Compound; Space group; System; Theory; Remark; Result; expt.
monoclinic Mg3Ag5; C2/m; -; DFT-PBEsol; -; formation energy -0.2 eV per atom; -
rhombohedral Au2Zr2C; R-3m; -; DFT-PBEsol; without LO-TO splitting; highest zone-center phonon frequency 583 cm⁻¹; -
orthorhombic PtFe7; Cmmm; biaxial ε∥ = -2%, (010) plane; DFT-PBEsol; -; "density of states within about 0.2 eV of the Fermi level 0.906 states/eV per atom; spin polarisation near the Fermi level 13.59 %; largest spin moment on one atom 2.513 μB; mean in-plane stress, positive in tension -9.542 GPa"; -
orthorhombic Mo3WO8; Immm; -; DFT-r2SCAN; -; "density 7.498 g/cm³; mean distance to the nearest neighbour 1.972 Å; lattice constant a 5.483 Å; lattice constant b 6.944 Å; lattice constant c 6.976 Å; mean distance from the Mo site to its 6 nearest neighbours 2.023 Å"; -
tetragonal NbTl2O3F; I4mm; uniaxial strain ε = -1% along [100]; SCAN+rVV10; doubtful; mean electron effective mass 0.48 electron masses; -
tetragonal Ir3FeHf4; I4/mmm; -; DFT-HSE06; -; theoretical band gap 0.0 eV; -
Ba3Sr3Zn2CdIn3; Imm2; -; DFT-HSE06; -; volume 35 Å³ per atom; -
monoclinic C5FeO5; C2/c; -; r2SCAN+D3(BJ); -; mean electron effective mass 3.87 electron masses; -
4H hexagonal silver; -; uniaxial strain ε = +2% along [11-20]; DFT-HSE06; -; "density of states within about 0.2 eV of the Fermi level 0.239 states/eV per atom; mean Fermi velocity 15.73 10⁵ m/s"; -
La4MgIn3; R-3m; -; PET-OMat-S (machine-learned potential); -; lowest optical phonon at the zone centre (negative if imaginary) 50.24 cm⁻¹; -
MgLa2CoO6; R-3; +0.8% uniaxial strain along [0001]; DFT-r2SCAN; -; "lattice constant a 5.460 Å; lattice constant c 13.28 Å; density 6.643 g/cm³; mean distance to the nearest neighbour 2.003 Å; shortest distance from Co to its first shell of neighbours 1.873 Å; longest distance from Co to its first shell of neighbours 1.873 Å"; -
orthorhombic C2Cl4N3P; Cmcm; -; HSE06+D3; -; "lattice constant a 7.291 Å; lattice constant b 12.87 Å; lattice constant c 8.765 Å; density 1.929 g/cm³; mean distance to the nearest neighbour 1.553 Å; shortest distance from P to its first shell of neighbours 1.608 Å"; -
Rb2KCu3Bi2; R-3m; -; DFT-PBEsol; without LO-TO splitting; highest zone-center phonon frequency 220 cm⁻¹; -
tetragonal BiPd9Fe2; P4/mmm; -; DFT-PBEsol; -; net magnetic moment 0.7 μB per atom; -
Li2HgSiSe3Te; Cc; -; HLE16; -; hole mass (harmonic mean over directions) 0.996 m_e; -
Sc5RuAu4; P4/mmm; -; PET-OMat-S (machine-learned potential); without LO-TO splitting; highest zone-center phonon frequency 300 cm⁻¹; -
BaLaMn2S5; P4/mmm; -; MACE-MPA-0 (machine-learned potential); -; "shear modulus (Hill average) 18.53 GPa; Young's modulus (Hill average) 50.16 GPa; elastic constant C11 98.24 GPa; elastic constant C12 72.22 GPa; elastic constant C13 30.86 GPa; elastic constant C33 73.16 GPa"; -
trigonal Zn4Hg2SeTe5; P3m1; -; PET-OMat-S (machine-learned potential); without LO-TO splitting; highest zone-center phonon frequency 204 cm⁻¹; -
monoclinic SbP3Se6; P21/m; -; evGW@r2SCAN; -; theoretical band gap 0.7 eV; -
rhombohedral Al3Sc2BN6; R3; biaxial ε∥ = +1%, (0001) plane; SOGGA; -; mean electron effective mass 1.43 electron masses; -
B-tantalum pentoxide; -; -; WC; -; volume 12 Å³ per atom; Ta2O5 (Pmmm): volume 12.73 Å³/atom (diffraction)
hexagonal Ti3Se4; P63/m; -; SCAN+rVV10; -; theoretical band gap 0.0 eV; Ti3Se4 (C2/m): band gap 0 eV (metallic, no gap)
Zr3Mo13; Amm2; -; DFT-r2SCAN; -; density of states within about 0.4 eV of the Fermi level 0.637 states/eV per atom; -
tetragonal Cu6PNbS8; P-4m2; -; DFT-PBEsol; -; volume 21 Å³ per atom; -
orthorhombic PtNi; Amm2; -; PBEsol+DMFT; -; "largest lasting moment of a d shell in the paramagnet 0.463 μB; largest instantaneous moment of a d shell 1.066 μB; mass enhancement of the quasiparticles 1.812"; -
hexagonal Ga3Co2Zr3; P-62m; -; PET-OMat-S (machine-learned potential); -; "shear modulus (Hill average) 60.92 GPa; Young's modulus (Hill average) 156.5 GPa; elastic constant C11 190.4 GPa; elastic constant C12 89.12 GPa; elastic constant C13 87.09 GPa; elastic constant C33 181.8 GPa"; -
orthorhombic Al4NiPt2Ru; Cmmm; -; DFT-PBEsol; -; formation energy -0.8 eV per atom; -
orthorhombic NiFeTa3; Cmme; -; MACE-MPA-0 (machine-learned potential); -; formation energy -0.1 eV per atom; -
MnP-type iridium monosilicide; -; -; DFT-r2SCAN; -; "lattice constant a 5.545 Å; lattice constant b 3.269 Å; lattice constant c 6.263 Å; density 12.89 g/cm³; mean distance to the nearest neighbour 2.409 Å; shortest distance from Ir to its first shell of neighbours 2.409 Å"; a = 5.558, b = 3.211, c = 6.273 Å (diffraction, on the paper's own axes), density 13.1 g/cm³
tetragonal Sc2Rb2P2S; I4/mmm; -; LAK; -; theoretical band gap 0.0 eV; -
tetragonal Pd5MnIn4; P4/mmm; using the Mg4MnPd5 cell parameters; DFT-HSE06; -; net magnetic moment 0.5 μB per atom; -
trigonal Zn2CdMgTe4; P3m1; -; DFT-r2SCAN; -; mean electron effective mass 0.13 electron masses; -